Calculated properties

Formula; Space group; Case; Theory; Remark; Highest phonon wavenumber at q = 0 (without LO–TO splitting) [cm-1]; observed
Ga4Te2SeS; P3m1; -; PET-OMAD-S+D3(BJ) (machine-learned potential); without LO-TO splitting; 306; -
MgLaLuGe2; Cmmm; -; SevenNet-l3i5 (machine-learned potential); without LO-TO splitting; 217; -
scandium aluminate; Cm; -; rigid-ion Morse (force field); without LO-TO splitting; 943; -
sulfur; P3221; ε_biax = +1.5% in the (0001) plane, all other strains zero; rev-vdW-DF2; without LO-TO splitting; 478; unstrained S (orthorhombic S8, Fddd): highest zone-centre phonon = 470 cm⁻¹ (powder, Raman)
L12 Pd3Au; Pm-3m; -; revPBE; without LO-TO splitting; 179; -
ScAl3C3; P63/mmc; uniaxial strain ε = +1% along [0001]; PBEsol; without LO-TO splitting; 792; -
Ca2ZnBi2; Ibam; -; PBE+D3(BJ); without LO-TO splitting; 195; -
In6N5P; Cm; -; GFN1-xTB (tight binding); without LO-TO splitting; 429; -
Ag3Zn3Sn2; Pmm2; -; PET-OMat-S (machine-learned potential); without LO-TO splitting; 161; -
Al2CS; R3m; -; PET-MAD-S 1.6 (machine-learned potential); without LO-TO splitting; 743; -
IrCuAl2; P4/mmm; (100) biaxial strain, ε = -1%; PBE; without LO-TO splitting; 385; -
Mg3ZnO4; Pmmm; -1% uniaxial strain along [100]; PBEsol; without LO-TO splitting; 572; -
hcp Y; P63/mmc; -; PBEsol; without LO-TO splitting; 151; -
dhcp aluminum; -; (0001) biaxial strain, ε = +2%; CHGNet 0.3.0 (machine-learned potential); without LO-TO splitting; 193; -
CoCuBC; Amm2; -; PET-OMat-S (machine-learned potential); without LO-TO splitting; 987; -
yttrium orthoaluminate; R32; uniaxial strain ε = -1.2% along [1-100]; r²SCAN; without LO-TO splitting; 720; -
NbWAl6; P4/mmm; -; PET-OMAD-S (machine-learned potential); without LO-TO splitting; 366; -
ordered InSe0.75S0.25; P3m1; -; PBE+D3(BJ); without LO-TO splitting; 259; -
β-HgS; F-43m; -; TPSS; without LO-TO splitting; 152; HgS (F-43m): highest zone-centre phonon = 177 cm⁻¹ (film, optical spectra)
TaWMo2S8; P3m1; -; GFN1-xTB (tight binding); "doubtful: it relaxed to a cell whose proportions differ from the given one's by over 8%; without LO-TO splitting"; 441; -
Pb2SeTe; R-3m; -; r²SCAN; without LO-TO splitting; 124; -
Eu3Pt4In4; I-43m; -; MACE-MPA-0 (machine-learned potential); without LO-TO splitting; 222; -
HfNiSi4; R-3m; -; PET-OMat-S (machine-learned potential); without LO-TO splitting; 394; -
LiRh2As; Fm-3m; pressurized to 6 GPa; PET-OMat-S (machine-learned potential); without LO-TO splitting; 447; -
YScP2; P4/mmm; -; LDA; without LO-TO splitting; 348; -
Si3H; P-3m1; +2% biaxial strain in the (0001) plane; LDA; without LO-TO splitting; 2161; -
CuAu-ordered GaAlAs2; P-4m2; +2% uniaxial strain along [001]; PET-OMat-S (machine-learned potential); without LO-TO splitting; 357; -
PbSnO2; P4/nmm; (001) biaxial strain, ε = -1.6%; PBE+D3(BJ); without LO-TO splitting; 497; -
HfPbSi4N8; Pm; -; PET-OMAD-S (machine-learned potential); without LO-TO splitting; 1014; -
half-Heusler LuPtBi; -; -; CHGNet 0.3.0 (machine-learned potential); without LO-TO splitting; 85; -
Cd3WS6; Fm-3m; -; PET-OMAD-S (machine-learned potential); without LO-TO splitting; 469; -
Ge2SiC; P-6m2; pressurized to 1 GPa; r²SCAN+D3(BJ); without LO-TO splitting; 511; -